Simulation summary

When Sr2Zr3O8 (space group #12) (at a pressure of 8 GPa) is calculated with PBEsol, the electron effective mass is 1.15 m_0. We ran PET-MAD-S 1.6 (machine-learned potential) on ZrTiN2 (space group C2) and found that its cell volume per atom is 10.9 A^3/atom. When LiVTe2 (space group P-6m2) is calculated with PBEsol, the E_form is -0.42 eV/atom. We ran PBEsol+U on GdYP2 (space group #166) (+2.4% (0001) biaxial strain) and found that its magnetic moment per atom is 1.75 Bohr magnetons per atom. We ran GFN1-xTB (tight binding) on rhombohedral Bi2Te3 (space group #166) and found that its cell volume per atom is 30.2 A^3/atom. In experiments on it, the volume is 33.95 Å³/atom (diffraction). We ran r2SCAN on Rb2AgNbO4 (space group I-42m) (remark: without LO-TO splitting) and found that its highest Γ-point phonon frequency is 803 cm^-1. We ran BLYP on CuGaSi2O6 (space group #146) (+1% (0001) biaxial strain) and found that its cell volume per atom is 9.8 A^3/atom. When IrPb2 (space group #225) is calculated with LAK, the N(E) within ~0.2 eV of EF is 0.416 states/eV per atom and the mean carrier speed at the Fermi energy is 7.436 10⁵ m/s. We ran HSE06 on Li2Ba2BiSb (space group Imma) (+2% biaxial strain in the (001) plane, other dimensions held) and found that its calculated smallest valence-to-conduction band gap at the same k-point is 0.861 eV, its ΔE vs. the undeformed cell is 5.287 meV/atom and its ⟨σ∥⟩ (tension positive) is 1.379 GPa. We ran HSE06+D3(BJ) on HfW2Se8 (space group #164) (remark: doubtful: it includes the strain energy of another functional's geometry) and found that its E_form is -0.17 eV/atom. We ran EAM (force field) on CoNi3Ag4 (space group #160) and found that its elastic stiffness constant C44 is 36.88 GPa, its Poisson's ratio from the Hill-averaged bulk and shear moduli is 0.356, its longitudinal sound velocity vl (polycrystalline) is 4.371 km/s, its vt (polycrystal) is 2.067 km/s and its Debye temperature derived from elastic moduli is 284.4 K. We ran PET-OMat-S (machine-learned potential) on Cd3S2Se (space group P63mc) and found that its cell volume per atom is 27.4 A^3/atom. We ran PET-OMat-S (machine-learned potential) on Zr3Co4Ge4 (space group #71) and found that its cell volume per atom is 15.1 A^3/atom. We ran MACE-MPA-0 (machine-learned potential) on In6N2P3As (space group #156) and found that its cell volume per atom is 23.2 A^3/atom. We ran LDA on Ga2Al4N5P (space group P3m1) and found that its cell volume per atom is 11.8 A^3/atom. When TaNbZn6 (space group #123) is calculated with PBEsol, the lowest zone-center optical phonon frequency (negative if imaginary) is 117.7 cm^-1. When W4Ag (space group #87) is calculated with r2SCAN, the elastic stiffness constant C33 is 383.7 GPa, the elastic stiffness constant C44 is 106.2 GPa, the Poisson's ratio from the Hill-averaged bulk and shear moduli is 0.359, the longitudinal sound velocity vl (polycrystalline) is 4.630 km/s, the vt (polycrystal) is 2.171 km/s and the Debye temperature derived from elastic moduli is 287.7 K. We ran DD-r2SCANH on 4H-SiC (space group #186) ([1-100], [11-20] shear strain component = +4.5%) and found that its calculated smallest valence-to-conduction band gap at the same k-point is 4.477 eV. As measured, unstrained SiC (cubic, F-43m) has a smallest direct gap of 6.0 eV (300 K). When NbPt (space group #129) is calculated with MS-B86bl, the cell volume per atom is 16.6 A^3/atom. When ZrMnPd6 (space group #123) (in the TaMnPd6 lattice) is calculated with PBEsol+SOC, the N(E) within ~0.2 eV of EF is 0.568 states/eV per atom, the maximum site-projected spin moment is 3.809 μB and the largest magnitude of the atomic orbital moment μL is 0.009 μB. When Ru4FeAl3 (space group #123) (-0.75% strain applied along the [001] axis) is calculated with PBEsol, the magnetic moment per atom is 0.00 Bohr magnetons per atom. When cyclohexasulfur (S) (+2.25% (0001) biaxial strain) is calculated with HSE06+D3, the calculated bandgap energy is 3.35 eV. As measured, unstrained S (Fddd) has a band gap of 2.65 eV (298 K). When Cd3HgS3Se (space group #38) is calculated with r2SCAN, the E_form is -0.63 eV/atom. When AuIn3Sb2Te2 (space group P-4m2) is calculated with r2SCAN, the calculated bandgap energy is 0.00 eV.